formula, symmetry, case, theory, result, observed
GaAl4P2As3, I-4m2, +1.5% [110] uniaxial strain, rev-vdW-DF2, theoretical smallest direct gap 1.424 eV, -
MgZn3S4, P-43m, under biaxial strain of -1.5% in the (001) plane, SCAN, theoretical smallest direct gap 2.953 eV, "Zn0.75Mg0.25S (alloy, P63mc): band gap = 3.95 eV (film, 300 K, optical transmission)"
Cs2NaRhF6, Fm-3m, +1.5% biaxial strain in the (001) plane, DFT (PBEsol), theoretical smallest direct gap 1.855 eV, -
Zn2STe, R3m, shear strain of +3.6% between the [0001] and [1-100] directions, HSE06 hybrid DFT, theoretical smallest direct gap 1.234 eV; strain-induced change in total energy 2.420 meV/atom; shear stress 0.892 GPa, -
Pb2ZnSSe2, P3m1, -, HSE06 hybrid DFT, theoretical smallest direct gap 1.759 eV, -
AuAgCl6, R-3, -, HISS, theoretical smallest direct gap 2.222 eV, -
TiGeO4, Cmmm, at 10 gigapascals, TPSSh, theoretical smallest direct gap 2.359 eV, -
rock-salt PbTe, Fm-3m, -, HSE06 hybrid DFT, theoretical smallest direct gap 1.223 eV, "smallest direct gap = 0.32 eV (rocksalt, 300 K, direct)"
RbSrBiBr6, P312, -, HSE06 hybrid DFT, theoretical smallest direct gap 4.523 eV; Hill shear modulus 3.79 GPa; Hill-averaged Young's modulus 10.04 GPa; C11 20.33 GPa; C12 11.87 GPa; C13 6.53 GPa, -
zinc tungstate (ZnWO4), P2/c, "+2% uniaxial deformation along [010], cell otherwise fixed", r2SCAN meta-GGA, theoretical smallest direct gap 3.332 eV, -
BeZn4S3Se2, R3m, -, PBEsol+D3(BJ), theoretical smallest direct gap 1.717 eV, -
In4S2Te3Se, P1, under biaxial strain of -1% in the (010) plane, HSE06 hybrid DFT, theoretical smallest direct gap 1.859 eV; strain-induced change in total energy 0.680 meV/atom; mean in-plane stress (negative in compression) -0.318 GPa, -
Zn3TeS2, I212121, +3% biaxial strain in the (001) plane, DFT-LDA, theoretical smallest direct gap 0.532 eV, -
α-bismuth oxide, -, under biaxial strain of +1.6% in the (001) plane, HSE06 hybrid DFT, theoretical smallest direct gap 3.618 eV, "unstrained Bi2O3 (β, tetragonal, P-421c): band gap = 2.58 eV"
BaSrMgAs2, Cmc2_1, at 1.5 gigapascals, HISS+SOC, theoretical smallest direct gap 1.876 eV, -
HgTe, F-43m, -1.2% biaxial strain in the (001) plane, CAM-B3LYP, theoretical smallest direct gap 2.129 eV; strain-induced change in total energy 2.184 meV/atom; mean in-plane stress (negative in compression) -0.699 GPa, unstrained HgTe (F-43m): band gap = 0.0 eV (300 K)
MgPb3Sn2S6, P3m1, in the MgPb3Sn2Se6 lattice, r²SCANh, theoretical smallest direct gap 1.608 eV, -
wurtsalt ZnZrN2, P3m1, at 2.5 gigapascals, TASK, theoretical smallest direct gap 3.533 eV, -
MgZnSSe, Pmm2, at 2 gigapascals, HSE06 hybrid DFT, theoretical smallest direct gap 3.299 eV, -
Li2CdSnS4, I-42m, +3% biaxial strain in the (001) plane, HSE06 hybrid DFT, theoretical smallest direct gap 2.728 eV, unstrained Li2CdSnS4 (Pmn21): optical gap = 3.26 eV (diffuse-reflectance spectroscopy)
Lu2C3N6, R32, under biaxial strain of +1.5% in the (10-10) plane, HISS, theoretical smallest direct gap 5.519 eV, -
chalcopyrite AgGaS2, I-42d, +2.4% uniaxial strain along [110], DD-r²SCANH, theoretical smallest direct gap 2.625 eV, "unstrained AgGaS2 (chalcopyrite, I-42d): band gap = 2.64 eV (298 K, direct)"
Ga2O3, R-3, -, HSE06 hybrid DFT, theoretical smallest direct gap 4.851 eV, "Ga2O3 (β, C2/m): smallest direct gap = 4.9 eV (ARPES)"
antifluorite dimagnesium carbide, -, -, revM06, theoretical smallest direct gap 3.978 eV, -